First-principles data

- NaCl-type RbBr: vdW-DF-cx V/N 41 Å³/atom [measured: volume 40.65 Å³/atom (diffraction)]